First-principles data

| Compound | Symmetry | Case | Method | Result | observed |
|---|---|---|---|---|---|
| hexagonal ZnLa2P2Te | P-6m2, hexagonal | - | DFT-PBE | lattice constant a 4.595 Å; lattice constant c 11.04 Å; density 4.382 g/cm³; mean distance to the nearest neighbour 2.640 Å; shortest distance between two atoms 2.214 Å | - |
| orthorhombic K2TiWO6 | Amm2, orthorhombic | - | DFT-PBEsol | lattice constant a 7.856 Å; lattice constant b 5.585 Å; lattice constant c 5.608 Å | - |
| monoclinic HfZr4TiN6 | Cm, monoclinic | point defect S(N) (site 3 of 6), 1 out of 18 | DFT (r2SCAN) | lattice constant a 12.27 Å; lattice constant b 3.167 Å; lattice constant c 7.770 Å; mean distance from the doped site to its 6 nearest neighbours 2.445 Å; change in volume per atom 2.915 % | - |
| WO3 | P4/nmm | Nb substituting for W, 1 in 8 | DFT-PBE | lattice constant a 5.391 Å; lattice constant c 3.982 Å; mean distance from the doped site to its 5 nearest neighbours 1.941 Å; change in volume per atom 0.892 % | - |
| CaCl2 | - | (111) film, about 8 Å thick | DFT-PBEsol | lattice constant a 4.684 Å; mean distance to the nearest neighbour 2.854 Å; height between the outermost atoms 5.911 Å | - |
| Cd4TeS3 | P-43m | - | DFT (r2SCAN) | lattice constant a 6.051 Å | - |
| orthorhombic W2SiGe | Pmm2, orthorhombic | - | DFT-PBE | lattice constant a 3.179 Å; lattice constant b 3.554 Å; lattice constant c 5.524 Å | - |
| trigonal BiSbTe2 | P3m1, trigonal | point defect In(Sb) (site 3 of 3), 1 out of 9 | PBE+D3(BJ) | lattice constant a 4.350 Å; lattice constant c 23.65 Å; mean distance from the doped site to its 3 nearest neighbours 2.901 Å; change in volume per atom 0.007 % | - |
| FeB-type TiSi | Pnma | - | DFT-PBEsol | lattice constant a 6.463 Å; lattice constant b 3.624 Å; lattice constant c 4.968 Å | a = 6.55, b = 3.64, c = 4.99 Å (published cell of synthetic TiSi, on the paper's own axes) |
| orthorhombic scandium niobate (ScNbO4) | Pmc21, orthorhombic | - | DFT-PBE | lattice constant a 3.350 Å; lattice constant b 5.380 Å; lattice constant c 7.506 Å | - |
| rhombohedral CoNi | R-3m, rhombohedral | - | DFT (r2SCAN) | lattice constant a 2.450 Å; lattice constant c 12.21 Å | - |
| monoclinic SnSi5Ge6 | C2, monoclinic | point defect Sb(Sn), 1 out of 4 | DFT (r2SCAN) | lattice constant a 12.61 Å; lattice constant b 5.631 Å; lattice constant c 7.969 Å; mean distance from the doped site to its 4 nearest neighbours 2.646 Å; change in volume per atom 0.034 % | - |